DFT results

| Compound | Symmetry | Case | Functional | Remark | Result | measured |
|---|---|---|---|---|---|---|
| PdNiPt$_{2}$Hf$_{4}$Ge$_{4}$ | Cm | - | HSE06 | - | theoretical band gap 1.08 eV | - |
| Ge$_{2}$Si | C2 | (001) surface, film thickness: 12.1 Å, termination: H | PET-OMat-S (machine-learned potential) | - | surface energy relative to the bulk and H2 molecules 0.270 J/m² | - |
| La3Ru2Cu4 | C2/m | (010) surface, 6.3 Å film | HSE06 | doubtful: it includes the strain energy of another functional's geometry | surface energy 0.96 J/m2 | - |
| AlRh$_{2}$Mo | P4/mmm | neutral O in an interstitial position, 32 atoms per supercell | HSE06 | - | density of states within about 0.4 eV of the Fermi level 0.272 states/eV per atom | - |
| BiAu$_{2}$Pd$_{2}$ | P4/mbm | - | PBEsol | - | density of states within about 0.4 eV of the Fermi level 0.457 states/eV per atom | - |
| IrSr$_{2}$O$_{3}$ | - | film with its surfaces parallel to the (100) planes, about 7 Å thick, orientation given in the ordered crystal's axes, with cobalt in place of the outermost iridium | PBEsol | - | largest spin moment on one atom 1.825 μB | - |
| CoTi$_{3}$Zr$_{3}$SeS | P$\bar{6}$ | - | r2SCAN | - | formation energy -0.87 eV/atom | - |
| ThOPo | P4/nmm | two-dimensional crystal, thickness 1 layer | HISS | - | ionization energy 5.80 eV | - |
| gadolinium monosilicide | Pnma | - | PBEsol+SOC | - | net magnetic moment 3.60 μB/atom | saturation moment per atom 3.65 μB (single crystal, in a saturating field, 4.2 K, pulsed-field magnetization up to 40 T) |
| NiAgS$_{2}$ | P6$_{3}$/mmc | (11$\bar{2}$0) surface, 6.6 Å thin film | r2SCAN | - | surface energy 0.59 J/m2 | - |
| CsPdO6I | P312 | neutral O vacancy, 27-atom cell, from the pure elements | r2SCAN+rVV10 | doubtful: it includes the strain energy of another functional's geometry | formation energy 2.15 eV | - |
| Tl$_{2}$AgAsSe$_{4}$ | P1 | neutral antisite As on the Tl sublattice (next to 1 Ag, 1 As, 6 Se and 2 Tl), vs. pure elements, 32 atoms/cell | MS1 | doubtful: it includes the strain energy of another functional's geometry | formation energy 1.34 eV | - |
| Zr2Au2AlGa | P-4m2 | - | MACE-MPA-0 (machine-learned potential) | - | volume 21.1 Å³/atom | - |
| Mo$_{3}$TiN$_{4}$ | P3m1 | C on the N site (site 1 of 8), 4.17% C doping | HSE06 | - | density of states within about 0.4 eV of the Fermi level 0.318 states/eV per atom | - |
| ordered Ga$_{0.5}$Al$_{0.5}$BP$_{2}$ | Cm | (010) surface, 3.5 Å thin film | BEEF-vdW | - | ionization energy 6.01 eV | - |
| Al$_{2}$ScSi | I$\bar{4}$m2 | Pb on the Si site, 11.1% Pb doping | r2SCAN+SOC | - | density of states within about 0.4 eV of the Fermi level 0.343 states/eV per atom | - |